Crystal & Symmetry & Case & Method & Remark & Result & expt. \\
\hline
ScInGa2O6 & P-3m1 & - & GGA-PBE & - & Voigt–Reuss–Hill shear modulus 76.64 GPa; Young's modulus (Voigt–Reuss–Hill average) 200.3 GPa; elastic stiffness constant C11 268.8 GPa; elastic stiffness constant C12 136.2 GPa; elastic stiffness constant C13 124.5 GPa & - \\
InAl5P6 & P3m1 & - & r²SCAN & - & average electron effective mass 0.41 mₑ & - \\
TaCrMo2N4 & P-6m2 & uniaxial [11-20] strain of -2.25%, laterally clamped & GGA-PBEsol & - & D(E) averaged from about 0.2 eV below to about 0.2 eV above EF 0.445 states/eV per atom; ΔE vs. the undeformed cell 9.890 meV atom⁻¹; uniaxial stress (tension positive) -15.01 GPa & - \\
L12 Ag3In & - & (110)-plane biaxial strain: +1% & RPBE & - & D(E) averaged from about 0.2 eV below to about 0.2 eV above EF 0.288 states/eV per atom; average Fermi velocity 12.39 10⁵ m/s & - \\
GaB3N2Sb2 & Pmm2 & - & rVV10 & doubtful & b 6.304 Å & - \\
CdO & Fm-3m & - & PET-OMat-S (machine-learned potential) & without LO-TO splitting & highest optical phonon frequency at Γ 232 cm-1 & highest zone-centre phonon 262 cm⁻¹ (rocksalt, infrared measurements) \\
Li2TaNbO6 & R-3 & +2% biaxial strain in the (0001) plane & GGA-PBEsol & - & out-of-plane strain normal to (0001) -1.413 % & - \\
Mg2YNbO6 & Cc & - & MACE-MPA-0 (machine-learned potential) & - & min. optical phonon freq. at Γ (imag. as negative) 94.62 cm-1 & - \\